DFT results

At the DFT (r2SCAN) level, In2H2O2SeS (Pm) shows a cell volume per atom of 17 Å³ per atom.

As measured, unstrained Fe3Ga (Pm-3m) has a volume of 12.67 Å³/atom (diffraction). According to PET-OMat-S (machine-learned potential), Fe3Ga (Immm) (+2% [010] uniaxial strain) has a cell volume per atom of 12 Å³ per atom.

According to MACE-MPA-0 (machine-learned potential), CsK4CuO2S (P4/mmm) has a cell volume per atom of 29 Å³ per atom.

At the DFT-PBEsol level, YTiRu2 (P4/mmm) shows a cell volume per atom of 16 Å³ per atom.

According to DFT (LDA), Ga3Al2Bi5 (C2) has a cell volume per atom of 31 Å³ per atom.

At the DFT (r2SCAN) level, BaCaZn (P4/nmm) shows a cell volume per atom of 36 Å³ per atom.

According to DFT-PBEsol, Ti3Ru (Immm) has a cell volume per atom of 15 Å³ per atom.

At the r2SCAN+rVV10 level, Bi2In2STe5 (R3m) shows a cell volume per atom of 32 Å³ per atom.